Relaxed structures from a DFT study of interstitial Mo in BaTiO3 (R3m)

They can include metastable forms and reference structures, such as a clean host or a free molecule. Learned potentials proposed many of the starting structures, and made any amorphous part.

A periodic cell (Ba12MoO36Ti12, charge +2, atomic moments summing to 3.7 μB), relaxed in r2SCAN with forces of up to 0.40 eV/Å left:
61
Lattice="-5.6797 6.5584 -4.6628 2.8399 8.198 4.6628 5.6797 6.5584 -4.6628" pbc="T T T"
Ba 0.005 13.076 -9.228
Ba -0.1 9.793 -6.957
O 1.306 12.285 -6.974
O -2.88 9.8 -6.841
O 1.451 17.217 -6.832
Ti -2.908 8.18 -5.807
Ti -0.177 13.064 -5.792
Ba 2.377 11.234 -4.962
O -2.875 6.505 -4.576
Ba -0.045 6.521 -4.62
O 1.32 8.928 -4.593
O -0.137 11.44 -4.596
O -1.423 13.935 -4.579
O 1.407 13.929 -4.564
O 2.841 16.327 -4.552
O 2.815 6.535 -4.486
O -1.462 8.961 -4.536
O 4.254 9.027 -4.532
O 4.227 13.812 -4.501
O 1.383 18.838 -4.444
Ti 5.636 9.65 -3.46
Ti 2.665 14.792 -3.479
Ti 2.771 4.857 -3.43
Ti -0.076 9.763 -3.435
Ti 4.198 12.267 -3.37
Ba -2.897 8.116 -2.265
Ba 2.765 8.176 -2.282
O 1.341 10.587 -2.304
O 4.273 10.681 -2.278
Ba -0.039 13.069 -2.288
O 2.83 13.096 -2.295
O 1.4 15.553 -2.26
O 5.624 17.917 -2.265
Ba -0.072 3.239 -2.24
O -1.445 5.701 -2.209
O 1.352 5.709 -2.183
O 4.188 5.759 -2.192
O -0.061 8.126 -2.216
O 5.624 8.194 -2.24
O -1.454 10.585 -2.218
O -2.746 13.056 -2.197
O 4.287 15.501 -2.219
O -1.391 15.575 -2.213
Ba 6.106 13.278 -1.915
Ti -0.046 6.508 -1.237
Ti -2.788 11.377 -1.173
Ti 5.584 16.335 -1.176
Mo 2.749 11.421 -1.032
O 1.364 2.444 0.112
Ba 2.764 4.883 0.097
Ba -0.033 9.753 0.088
O 2.817 9.778 0.124
Ba 5.637 9.837 0.052
O -1.432 12.236 0.1
O 1.334 12.269 0.111
O 4.245 12.294 0.147
O -0.106 4.941 0.186
O 1.445 7.368 0.16
Ti -0.076 13.089 1.096
Ti 2.82 8.191 1.16
O 1.446 9.03 2.468

A periodic cell (Ba26MoO78Ti26, charge +2, atomic moments summing to 3.7 μB), relaxed in r2SCAN:
131
Lattice="-2.8399 11.4772 -4.6628 -8.5196 -1.6396 -9.3255 -5.6797 6.5584 9.3255" pbc="T T T"
O -9.986 9.003 -11.556
O -9.941 4.11 -11.536
Ti -11.376 9.829 -10.546
Ba -8.53 8.188 -9.301
O -8.541 3.246 -9.213
O -9.943 5.76 -9.229
O -11.342 8.177 -9.225
O -12.818 10.642 -9.223
O -9.926 10.662 -9.226
O -7.149 10.672 -9.208
O -14.184 13.082 -9.218
Ti -8.553 1.628 -8.228
Ti -11.302 6.583 -8.244
Ti -8.556 11.483 -8.199
Ba -8.513 4.918 -6.995
Ba -11.356 9.811 -6.975
O -8.519 -0.046 -6.89
O -9.922 2.429 -6.882
O -7.051 2.465 -6.883
O -5.669 4.879 -6.894
O -9.9 7.394 -6.891
O -7.117 7.384 -6.882
O -8.514 9.805 -6.884
Ba -5.687 9.828 -6.922
O -12.764 12.252 -6.906
O -9.959 12.265 -6.898
O -11.244 4.879 -6.849
O -12.76 7.49 -6.845
Ti -11.29 3.21 -5.87
Ti -5.732 3.283 -5.853
Ti -8.504 8.196 -5.903
Ti -11.4 13.016 -5.906
Ba -5.682 6.561 -4.654
Ba -8.512 1.603 -4.641
O -5.679 1.62 -4.561
O -9.888 4.076 -4.566
O -7.097 4.099 -4.589
O -8.514 6.509 -4.566
Ba -11.31 6.593 -4.596
Ba -8.533 11.43 -4.644
Ba -14.229 11.493 -4.63
O -11.355 11.462 -4.565
Ba -2.866 11.459 -4.611
O -12.865 13.873 -4.595
O -9.905 13.947 -4.561
O -4.238 4.1 -4.549
O -9.978 9.025 -4.534
O -7.1 9.016 -4.536
O -4.324 9.025 -4.534
O -12.774 9.071 -4.538
O -5.712 11.444 -4.537
O -15.659 13.922 -4.55
Ti -8.525 4.903 -3.615
Ti -2.854 4.916 -3.555
Ti -11.382 9.83 -3.555
Ti -5.7 9.841 -3.549
Ti -14.25 14.731 -3.48
Ba -11.42 3.233 -2.327
O -8.53 3.163 -2.296
Ba -5.705 3.258 -2.302
O -10.048 5.768 -2.298
Ba -14.235 8.222 -2.305
Ba -8.549 8.175 -2.304
Ba -2.867 8.189 -2.311
Ba -11.397 13.11 -2.318
Ba -5.674 13.086 -2.301
O -12.831 15.548 -2.308
O -4.251 0.832 -2.215
O -2.854 3.246 -2.217
O -7.103 5.724 -2.215
O -4.307 5.73 -2.201
O -12.822 5.777 -2.199
O -11.401 8.195 -2.221
O -5.717 8.156 -2.189
O -12.816 10.691 -2.222
O -9.923 10.687 -2.21
O -7.147 10.67 -2.204
O -4.261 10.656 -2.208
O -14.236 13.091 -2.233
O -8.522 13.125 -2.248
Ti -5.692 6.548 -1.267
Ti -2.861 1.636 -1.234
Ti -11.465 6.58 -1.219
Ti -8.538 11.44 -1.202
Ti -14.216 11.472 -1.226
Ba -8.948 4.665 -0.331
Ba -2.862 4.926 0.042
Ba -5.684 9.807 0.049
Ba -11.411 9.856 0.013
Ba -8.5 14.762 0.044
O -4.284 2.486 0.104
O -1.406 2.468 0.117
O -11.457 4.887 0.076
O -12.8 7.393 0.104
O -9.919 7.405 0.102
O -8.518 9.818 0.091
O -12.76 12.306 0.105
O -9.952 12.306 0.102
O -7.09 12.311 0.103
O -11.367 14.708 0.114
O -5.76 4.966 0.19
O -7.105 7.288 0.183
O -4.211 7.402 0.162
Ti -11.351 13.087 1.128
Ti -5.686 13.08 1.097
Ti -5.676 3.116 1.154
Ti -8.667 8.287 1.162
Ti -7.139 5.724 1.296
Ba -11.39 6.532 2.348
O -7.062 4.131 2.371
O -8.487 6.581 2.367
O -9.927 9.015 2.41
Ba -8.535 11.504 2.366
O -5.705 11.49 2.441
O -9.93 13.948 2.446
O -7.147 13.958 2.436
O -4.195 4.131 2.467
O -7.048 9.053 2.458
O -8.546 16.383 2.462
Ba -5.213 6.817 2.729
Ti -5.707 9.91 3.463
Ti -8.518 14.756 3.463
Mo -8.572 4.892 3.628
Ba -8.513 8.217 4.701
O -7.069 5.767 4.789
O -5.677 8.209 4.843
O -7.129 10.683 4.774
O -8.549 13.081 4.783
O -4.258 5.763 4.862
Ti -5.697 6.562 5.87
O -7.143 7.38 7.123

A periodic cell (Ba12MoO36Ti12, charge +1, atomic moments summing to 2.7 μB), relaxed in r2SCAN with forces of up to 0.43 eV/Å left:
61
Lattice="-5.6797 6.5584 -4.6628 2.8399 8.198 4.6628 5.6797 6.5584 -4.6628" pbc="T T T"
Ba 0.014 13.084 -9.25
O 1.274 12.296 -6.96
O -2.888 9.821 -6.861
O -0.044 14.716 -6.914
O 1.455 17.213 -6.839
Ti -0.145 13.105 -5.846
Ba 2.393 11.234 -4.996
O -2.874 6.515 -4.584
Ba -0.036 6.542 -4.596
O 1.319 8.93 -4.59
O 4.237 9.019 -4.553
O -0.135 11.405 -4.584
O -1.429 13.931 -4.585
O 1.403 13.923 -4.575
O 2.849 16.344 -4.569
Ba -0.016 16.387 -4.618
O 2.821 6.548 -4.503
O -1.47 8.964 -4.537
O 1.401 18.843 -4.453
O 4.202 13.773 -4.447
Ti 5.617 9.697 -3.495
Ti -0.08 9.795 -3.47
Ti 2.71 14.753 -3.481
Ti 2.797 4.858 -3.429
Ti 4.081 12.21 -3.198
Ba -2.898 8.126 -2.281
Ba 2.753 8.175 -2.294
O 1.349 10.592 -2.308
Ba -0.044 13.07 -2.313
O 1.374 15.604 -2.257
O 5.622 17.927 -2.282
Ba 2.759 17.982 -2.302
Ba -0.061 3.236 -2.248
O -1.464 5.696 -2.197
O 1.329 5.697 -2.166
O 4.179 5.752 -2.194
O -0.077 8.116 -2.18
O 4.297 10.544 -2.239
O -1.442 10.578 -2.219
O -2.733 13.045 -2.195
O 2.714 13.197 -2.238
O 4.282 15.505 -2.219
O -1.401 15.576 -2.227
Ba 6.155 13.297 -1.951
Ti -0.059 6.507 -1.19
Ti -2.795 11.363 -1.163
Ti 5.601 16.329 -1.167
Ti -0.033 16.355 -1.155
Mo 2.788 11.443 -1.083
O 1.358 2.458 0.103
Ba 2.771 4.886 0.095
Ba -0.025 9.754 0.086
O 2.829 9.767 0.125
O -1.42 12.242 0.098
O 1.337 12.286 0.116
O 4.266 12.306 0.129
O -0.154 4.937 0.242
O 1.436 7.36 0.161
Ti 2.855 8.2 1.148
Ti -0.042 13.062 1.088
O 1.438 9.046 2.468

A periodic cell (Ba26MoO78Ti26, charge +1, atomic moments summing to 2.7 μB), relaxed in r2SCAN:
131
Lattice="-2.8399 11.4772 -4.6628 -8.5196 -1.6396 -9.3255 -5.6797 6.5584 9.3255" pbc="T T T"
O -9.975 9 -11.56
O -9.937 4.11 -11.536
Ti -11.363 9.826 -10.549
Ba -8.505 8.193 -9.308
O -8.533 3.241 -9.214
O -9.928 5.76 -9.231
O -11.327 8.174 -9.23
O -12.807 10.637 -9.224
O -9.916 10.655 -9.233
O -7.138 10.675 -9.213
O -14.174 13.079 -9.219
Ti -8.538 1.629 -8.228
Ti -11.279 6.586 -8.243
Ti -8.526 11.469 -8.21
Ba -8.491 4.913 -6.996
Ba -11.343 9.813 -6.978
O -8.516 -0.053 -6.895
O -9.913 2.424 -6.884
O -7.054 2.461 -6.892
O -11.225 4.879 -6.855
O -5.666 4.886 -6.893
O -9.889 7.393 -6.899
O -7.109 7.386 -6.884
O -12.746 7.492 -6.85
O -8.505 9.803 -6.886
Ba -5.679 9.823 -6.936
O -12.76 12.251 -6.909
O -9.959 12.268 -6.901
Ti -11.279 3.207 -5.869
Ti -5.692 3.264 -5.883
Ti -8.491 8.193 -5.9
Ti -11.383 13.016 -5.91
Ba -8.495 1.6 -4.646
O -5.672 1.626 -4.568
O -9.888 4.074 -4.571
O -7.1 4.108 -4.585
O -8.508 6.514 -4.57
Ba -11.301 6.591 -4.601
Ba -5.675 6.553 -4.643
Ba -8.524 11.439 -4.645
Ba -14.221 11.492 -4.634
O -11.353 11.458 -4.569
Ba -2.862 11.453 -4.62
O -15.651 13.92 -4.554
O -12.853 13.88 -4.603
O -9.909 13.934 -4.58
O -4.234 4.105 -4.544
O -9.972 9.024 -4.541
O -7.089 9.011 -4.54
O -4.315 9.015 -4.533
O -12.768 9.069 -4.54
O -5.7 11.437 -4.546
Ti -8.507 4.892 -3.63
Ti -2.847 4.914 -3.55
Ti -11.369 9.832 -3.556
Ti -5.702 9.844 -3.541
Ti -14.235 14.735 -3.499
Ba -11.414 3.229 -2.333
O -8.527 3.165 -2.31
Ba -5.697 3.251 -2.308
O -10.053 5.77 -2.302
Ba -14.226 8.218 -2.307
Ba -8.541 8.179 -2.305
Ba -2.869 8.18 -2.308
Ba -11.383 13.103 -2.318
O -8.486 13.076 -2.263
Ba -5.676 13.083 -2.309
O -12.808 15.55 -2.313
O -4.243 0.828 -2.222
O -2.843 3.249 -2.224
O -7.11 5.714 -2.207
O -4.317 5.715 -2.172
O -12.818 5.77 -2.207
O -5.721 8.134 -2.164
O -11.401 8.193 -2.226
O -7.121 10.645 -2.219
O -4.248 10.646 -2.21
O -12.809 10.684 -2.224
O -9.919 10.672 -2.223
O -14.224 13.086 -2.235
Ti -2.861 1.644 -1.227
Ti -5.712 6.526 -1.222
Ti -11.45 6.584 -1.226
Ti -8.532 11.442 -1.206
Ti -14.203 11.476 -1.229
Ba -8.909 4.685 -0.355
Ba -2.855 4.918 0.045
Ba -5.68 9.803 0.047
Ba -11.384 9.852 0.014
Ba -8.489 14.745 0.039
O -4.271 2.483 0.088
O -1.398 2.461 0.112
O -11.444 4.876 0.071
O -12.799 7.387 0.1
O -9.928 7.394 0.085
O -8.499 9.8 0.081
O -12.753 12.303 0.098
O -9.933 12.293 0.089
O -7.074 12.302 0.102
O -11.35 14.697 0.111
O -5.794 4.956 0.239
O -7.12 7.243 0.232
O -4.197 7.399 0.168
Ti -5.695 3.15 1.144
Ti -8.625 8.232 1.148
Ti -11.342 13.094 1.123
Ti -5.67 13.073 1.101
Ti -7.236 5.653 1.464
Ba -11.383 6.533 2.346
O -7.038 3.986 2.42
O -8.588 6.651 2.418
O -9.939 9.051 2.403
Ba -8.527 11.489 2.355
O -5.695 11.49 2.441
O -9.922 13.945 2.444
O -7.141 13.953 2.44
O -8.544 16.38 2.449
O -4.181 4.127 2.466
O -7.035 9.052 2.459
Ba -5.196 6.816 2.677
Ti -5.693 9.902 3.468
Ti -8.515 14.751 3.462
Mo -8.536 4.899 3.582
Ba -8.51 8.218 4.697
O -7.058 5.765 4.76
O -4.249 5.764 4.845
O -5.664 8.216 4.819
O -7.123 10.686 4.775
O -8.546 13.082 4.788
Ti -5.686 6.563 5.855
O -7.138 7.378 7.108

A periodic cell (Ba12MoO36Ti12, charge +6), relaxed in r2SCAN with forces of up to 0.21 eV/Å left:
61
Lattice="-5.6797 6.5584 -4.6628 2.8399 8.198 4.6628 5.6797 6.5584 -4.6628" pbc="T T T"
O -2.839 9.788 -6.948
O -1.398 12.221 -6.923
O 1.412 12.234 -6.931
O 0.012 14.667 -6.896
Ti 2.933 8.265 -5.854
Ti 0.051 13.133 -5.774
Ba 2.864 11.435 -4.658
Ba 0.042 16.415 -4.653
O -2.95 6.485 -4.611
Ba -0.35 6.685 -4.551
O -4.295 8.909 -4.611
O 4.227 8.94 -4.556
O -1.44 9.053 -4.575
O 1.353 9.079 -4.622
Ba -2.778 11.38 -4.61
O -0.01 11.467 -4.57
O 1.482 13.877 -4.553
O 4.239 13.915 -4.618
O -1.373 13.954 -4.604
O 2.858 16.363 -4.523
O 2.53 6.703 -4.369
Ti 5.761 9.659 -3.601
Ti -0.02 9.805 -3.647
Ti 2.876 14.711 -3.554
Ti 2.851 4.876 -3.106
Ba 5.992 12.81 -2.909
Ba -0.053 3.247 -2.285
O -1.417 5.723 -2.286
Ba -2.867 8.152 -2.316
O 0.003 8.161 -2.273
Ba 2.845 8.198 -2.254
O -4.18 10.571 -2.264
O -2.781 13.07 -2.322
Ba 0.009 13.097 -2.315
O -1.418 15.571 -2.294
Ba 2.849 17.949 -2.272
O 5.642 17.959 -2.291
O 1.419 5.711 -2.151
O -1.394 10.632 -2.207
O 1.479 10.719 -2.237
O 1.374 15.55 -2.236
O 4.187 10.745 -2.115
O 3.077 13.121 -2.072
O 4.367 15.27 -2.082
Ti -0.068 6.576 -1.345
Ti -2.719 11.327 -1.255
Ti -0.073 16.261 -1.241
Mo 2.739 11.394 -1.121
Ti 4.809 13.697 -0.865
O 6.439 12.68 -0.222
O -0.004 4.678 0.003
O 1.569 7.468 0.019
O 1.356 12.253 -0.024
Ba 8.428 14.657 0.017
Ba -0.004 9.753 0.077
O 2.865 9.962 0.053
O -1.522 12.264 0.097
O 3.993 12.485 0.234
Ti 2.925 8.044 1.188
Ti -0.195 13.104 1.157
O 1.374 8.964 2.476

A periodic cell (Ba12MoO36Ti12, charge +6), relaxed in HSE06 with forces of up to 0.11 eV/Å left:
61
Lattice="-5.6797 6.5584 -4.6628 2.8399 8.198 4.6628 5.6797 6.5584 -4.6628" pbc="T T T"
O -1.326 12.388 -7.003
O 0.053 14.786 -6.972
O -2.731 9.9 -6.938
O 1.427 12.372 -6.93
O 2.719 9.726 -6.719
Ti 0.018 13.266 -6.062
Mo 2.95 8.153 -5.761
Ti -0.008 8.838 -5.462
O 0.038 10.687 -4.862
O 1.518 18.869 -4.856
Ba -2.709 11.467 -4.706
Ba 0.078 16.438 -4.661
O -2.817 6.529 -4.623
O 4.139 8.969 -4.624
Ba 2.796 11.497 -4.639
O -1.32 13.886 -4.635
O 2.912 16.312 -4.576
O 4.315 13.944 -4.481
O 1.495 13.983 -4.484
O -1.355 8.699 -4.351
O 1.377 8.67 -4.332
Ti 2.841 14.83 -3.577
Ti 5.878 9.99 -3.516
Ti 2.72 4.915 -3.401
Ti 0.047 9.86 -3.051
Ba 2.848 18.426 -2.916
O -4.191 10.686 -2.392
Ba -0.001 3.293 -2.306
O 1.511 5.703 -2.328
Ba -2.829 8.22 -2.263
Ba 2.88 8.172 -2.282
O -1.346 10.714 -2.303
O 4.293 10.663 -2.26
Ba 5.692 13.128 -2.299
O -2.743 13.152 -2.342
Ba 0.105 13.169 -2.291
O -1.264 15.625 -2.271
O -1.359 5.813 -2.161
O 1.451 10.675 -2.229
O 2.876 13.023 -2.129
O 1.617 15.882 -2.055
O 0.021 8.22 -2.046
O 4.12 15.799 -1.985
Ti -2.841 11.685 -1.335
Ti 3.016 11.442 -1.233
Ti -0.067 16.426 -1.235
Ti -0.119 6.619 -1.073
O -1.347 12.384 -0.059
O 1.432 2.5 0.014
O 5.719 14.745 -0.02
O 0.016 4.881 0.07
O 1.542 7.35 0.094
O 2.904 9.765 0.092
Ba 0.044 9.906 0.143
O 4.343 12.245 0.109
O 1.347 12.294 0.247
Ba 2.848 14.396 0.173
Ti 2.954 8.122 0.932
Ti 0.008 13.242 1.04
O 1.303 9.061 2.445
Ba 2.896 8.282 4.599

A periodic cell (Ba12MoO36Ti12, charge +5, net moment 1 μB), relaxed in HSE06 with forces of up to 0.12 eV/Å left:
61
Lattice="-5.6797 6.5584 -4.6628 2.8399 8.198 4.6628 5.6797 6.5584 -4.6628" pbc="T T T"
Ba -0.016 13.09 -9.22
O 1.365 12.234 -7.034
O -2.913 9.767 -6.813
O 1.518 17.252 -6.781
Ti -0.225 13.181 -5.704
Ba 2.327 11.224 -4.943
O 1.283 8.961 -4.564
O -0.147 11.412 -4.561
O 4.216 13.816 -4.552
O -1.411 13.948 -4.574
O 1.388 13.909 -4.579
O 2.851 16.312 -4.554
O -1.477 8.956 -4.54
O 4.253 9.008 -4.492
O 2.804 6.486 -4.421
O 1.324 18.868 -4.348
Ti -0.186 9.705 -3.596
Ti -3.049 4.98 -3.529
Ti 5.595 9.629 -3.494
Ti 4.269 12.301 -3.454
Ti 2.616 14.782 -3.501
Ti 2.897 4.991 -3.323
O -1.436 5.693 -2.263
Ba -2.93 8.111 -2.283
Ba 2.719 8.191 -2.291
O 4.284 10.764 -2.279
Ba -0.034 13.056 -2.279
O 2.908 13.056 -2.32
O 1.412 15.523 -2.288
Ba 2.741 17.98 -2.319
Ba -0.077 3.251 -2.202
O 1.325 5.695 -2.185
O -0.063 8.141 -2.232
O 5.606 8.177 -2.206
O -1.419 10.587 -2.205
O 1.57 10.714 -2.184
O -2.748 13.12 -2.224
O 4.321 15.512 -2.195
O -1.392 15.593 -2.228
O 5.653 17.892 -2.249
O 4.175 5.756 -2.144
Ba 6.096 13.244 -1.792
Ti -0.104 6.503 -1.345
Ti -2.736 11.281 -1.176
Ti -0.135 16.387 -1.213
Ti 5.587 16.358 -1.249
Mo 2.744 11.403 -0.951
O 2.862 9.889 0.025
O 1.465 12.231 0.01
O 4.144 12.247 0.01
Ba 2.812 14.722 0.002
O 1.334 2.417 0.134
Ba 2.707 4.873 0.108
Ba -0.063 9.688 0.096
Ba 5.654 9.881 0.052
O -1.39 12.224 0.089
O -0.03 14.649 0.073
O -0.094 4.908 0.161
O 1.514 7.417 0.202
Ti 2.775 8.04 1.295
O 1.462 9.012 2.466

A periodic cell (Ba12MoO36Ti12, charge +4), relaxed in HSE06 with forces of up to 0.16 eV/Å left:
61
Lattice="-5.6797 6.5584 -4.6628 2.8399 8.198 4.6628 5.6797 6.5584 -4.6628" pbc="T T T"
Ba 0.007 13.081 -9.239
O 1.339 12.257 -7.006
O -2.909 9.78 -6.827
O 1.519 17.234 -6.799
Ti -0.18 13.158 -5.759
Ba 2.339 11.226 -4.976
O -2.878 6.472 -4.585
O -0.132 11.402 -4.56
O -1.413 13.928 -4.589
O 1.385 13.916 -4.58
O -1.474 8.956 -4.538
O 1.285 8.963 -4.541
O 4.256 9.008 -4.494
O 4.218 13.809 -4.511
O 2.851 16.31 -4.545
O 2.789 6.476 -4.436
O 1.317 18.865 -4.373
Ti -0.179 9.703 -3.59
Ti 5.603 9.636 -3.502
Ti 2.632 14.802 -3.506
Ti 4.235 12.286 -3.408
Ti 2.89 4.974 -3.344
Ba -2.924 8.11 -2.277
Ba 2.734 8.193 -2.299
O 4.302 10.724 -2.273
Ba -0.032 13.064 -2.298
O 2.876 13.079 -2.302
O 1.402 15.54 -2.283
Ba 2.754 17.989 -2.328
Ba -0.086 3.246 -2.232
O -1.437 5.71 -2.231
O 1.327 5.701 -2.178
O 4.175 5.748 -2.163
O -0.061 8.141 -2.214
O 5.611 8.165 -2.216
O -1.408 10.589 -2.209
O -2.736 13.075 -2.203
O 4.3 15.51 -2.194
O -1.383 15.579 -2.213
O 5.627 17.887 -2.23
O 1.556 10.697 -2.147
Ba 6.131 13.257 -1.845
Ti -0.095 6.505 -1.318
Ti 5.593 16.341 -1.251
Ti -2.739 11.341 -1.231
Ti -0.125 16.388 -1.224
Mo 2.756 11.425 -0.973
Ba 5.65 9.875 0.036
O 4.137 12.232 0.037
Ba 2.801 14.709 0.007
O 1.342 2.427 0.129
Ba 2.726 4.883 0.091
Ba -0.046 9.73 0.089
O 2.83 9.801 0.142
O -1.403 12.236 0.101
O 1.376 12.246 0.115
O -0.105 4.921 0.189
O 1.5 7.399 0.199
Ti -0.15 13.14 1.08
Ti 2.792 8.142 1.172
O 1.431 9.014 2.496

A periodic cell (Ba12MoO36Ti12, charge +3, net moment 1 μB), relaxed in HSE06 with forces of up to 0.11 eV/Å left:
61
Lattice="-5.6797 6.5584 -4.6628 2.8399 8.198 4.6628 5.6797 6.5584 -4.6628" pbc="T T T"
Ba -0.004 13.071 -9.237
O 1.329 12.265 -6.991
O 2.789 9.707 -6.891
O -2.889 9.771 -6.806
O 1.498 17.217 -6.811
Ti -0.221 13.102 -5.813
Ba 2.34 11.233 -4.963
O -2.874 6.472 -4.569
O -0.139 11.411 -4.577
O -1.42 13.93 -4.576
O 1.41 13.945 -4.564
O 2.806 6.501 -4.456
O -1.458 8.961 -4.51
O 1.29 8.963 -4.547
O 4.255 9.033 -4.485
O 4.227 13.82 -4.504
O 2.851 16.32 -4.535
O 1.337 18.86 -4.395
Ti -0.147 9.723 -3.551
Ti 2.768 4.895 -3.462
Ti 5.625 9.634 -3.492
Ti 2.629 14.798 -3.518
Ti 4.22 12.291 -3.406
Ba -2.919 8.11 -2.277
Ba 2.731 8.186 -2.312
Ba -0.037 13.056 -2.314
O 2.861 13.1 -2.327
O 1.397 15.55 -2.259
Ba 2.735 17.99 -2.328
Ba -0.082 3.238 -2.236
O -1.434 5.702 -2.218
O 1.337 5.707 -2.165
O 4.195 5.767 -2.159
O -0.065 8.121 -2.211
O 5.609 8.183 -2.224
O -1.42 10.575 -2.205
O 1.448 10.639 -2.209
O 4.293 10.754 -2.24
O -2.73 13.021 -2.158
O 4.312 15.518 -2.184
O -1.383 15.57 -2.199
Ba 6.154 13.277 -1.891
Ti -0.08 6.502 -1.302
Ti -2.758 11.351 -1.233
Ti 5.6 16.34 -1.239
Ti -0.098 16.374 -1.223
Mo 2.72 11.435 -1.035
Ba 5.64 9.863 0.023
Ba 2.804 14.712 0.004
O 1.341 2.43 0.135
Ba 2.737 4.883 0.078
Ba -0.042 9.733 0.08
O -1.382 12.229 0.114
O 1.391 12.254 0.121
O -0.106 4.931 0.2
O 1.485 7.38 0.206
O 2.819 9.759 0.157
O 4.246 12.289 0.159
Ti 2.815 8.19 1.117
Ti -0.135 13.127 1.087
O 1.437 9.029 2.506

A periodic cell (Ba12MoO36Ti12, charge +2, net moment 4 μB), relaxed in HSE06:
61
Lattice="-5.6797 6.5584 -4.6628 2.8399 8.198 4.6628 5.6797 6.5584 -4.6628" pbc="T T T"
Ba -0.063 9.854 -6.95
O -2.864 9.796 -6.917
O -1.308 12.26 -6.878
O 0.083 14.711 -6.894
O 2.802 9.808 -6.808
O 1.45 12.326 -6.82
Ti 0.111 13.053 -5.883
Ba -2.797 11.481 -4.688
Ba 0.004 6.573 -4.636
O 4.367 9.045 -4.591
O -4.258 9.078 -4.568
O -1.383 9.051 -4.561
Ba 2.86 11.429 -4.622
O 2.677 16.393 -4.55
O -2.849 6.595 -4.521
O 1.397 9.03 -4.486
O 0.013 11.445 -4.539
O 1.384 13.915 -4.513
O 4.136 14.005 -4.499
Ti 0.016 9.816 -3.608
Ti 5.776 9.828 -3.622
Ti 2.753 14.675 -3.551
Ba 3.271 7.933 -2.644
Ba 5.647 13.168 -2.356
Ba -2.799 8.218 -2.289
O 7.064 10.709 -2.275
Ba -0.015 13.058 -2.266
O -1.396 5.77 -2.2
O 1.375 5.751 -2.237
O -0.024 8.207 -2.181
O -1.546 10.721 -2.167
O 1.386 10.683 -2.173
O 4.18 10.705 -2.222
O 2.797 13.111 -2.209
O -1.431 15.56 -2.21
O 1.336 15.586 -2.193
O 4.233 15.62 -2.158
Ti -2.958 11.456 -1.279
Ti 0.01 16.385 -1.26
Ti 5.677 16.378 -1.251
Ti 0.025 6.413 -1.227
Ti 2.926 11.516 -1.219
Mo 1.455 8.999 -1.004
Ba 5.655 9.784 -0.016
Ba -2.802 14.725 -0.009
O -0.002 4.915 0.067
O 1.406 7.321 0.13
O 4.187 7.405 0.139
O 2.875 9.875 0.145
O 4.247 12.3 0.076
O 7.019 12.284 0.079
O 5.683 14.646 0.068
O -1.451 12.445 0.179
O 1.328 12.357 0.154
Ba -0.529 10.132 0.341
Ti 5.669 13.015 1.039
Ti 0.017 13.209 1.095
Ti 2.931 8.119 1.214
Ba 2.793 11.442 2.321
O 2.792 6.574 2.432
O 1.331 9.052 2.423

A periodic cell (Ba12MoO36Ti12, charge +1, net moment 3 μB), relaxed in HSE06:
61
Lattice="-5.6797 6.5584 -4.6628 2.8399 8.198 4.6628 5.6797 6.5584 -4.6628" pbc="T T T"
O 1.51 12.247 -6.998
O -2.695 9.756 -6.887
O 2.899 9.79 -6.931
O -1.326 12.308 -6.937
O 0.047 14.721 -6.908
O 1.425 17.245 -6.879
Ti -0.121 13.181 -5.854
Ba 2.852 11.466 -4.708
O -1.349 13.874 -4.663
O -2.779 6.47 -4.595
Ba -5.657 6.605 -4.642
O 2.87 6.57 -4.563
O -4.125 8.972 -4.593
O -1.312 8.964 -4.619
O 1.449 9.005 -4.609
O 4.374 9.056 -4.555
O 0.033 11.386 -4.628
Ba -2.792 11.498 -4.633
O 1.435 13.868 -4.581
O 4.23 13.879 -4.637
O 2.741 16.282 -4.563
O 1.453 18.902 -4.614
Ti -0.008 9.814 -3.689
Ti 2.675 14.693 -3.552
Ti 5.575 9.88 -3.462
Ba -2.904 8.173 -2.382
O -1.515 10.674 -2.351
Ba 5.617 13.124 -2.377
Ba 2.835 18.009 -2.382
O -0.003 8.123 -2.311
Ba 2.804 8.185 -2.312
O 1.453 10.647 -2.279
O 4.292 10.651 -2.303
O 2.858 13.045 -2.268
O -2.843 13.075 -2.264
Ba -0.045 13.078 -2.326
O 1.452 15.476 -2.273
O -1.298 5.703 -2.244
O 1.498 5.816 -2.208
O -1.34 15.597 -2.243
O 4.336 15.586 -2.226
Ba 0.475 3.551 -1.952
Ti -0.044 6.588 -1.253
Ti 2.743 11.437 -1.281
Ti -2.944 11.54 -1.297
Ti 5.598 16.331 -1.195
Ti 0.001 16.366 -1.211
Ba -0.485 9.642 -0.35
O 2.965 9.836 -0.052
Ba 5.658 9.862 0.031
O 1.484 12.217 0.035
Ba 2.831 14.68 0.015
O 1.443 7.449 0.088
O -1.36 12.279 0.062
O 4.389 12.352 0.147
O 0.073 4.897 0.153
Ti 5.737 13.167 1.041
Ti 2.747 8.195 1.146
Ti -0.131 13.151 1.126
Mo 1.501 10.506 1.212
O 1.421 8.919 2.517
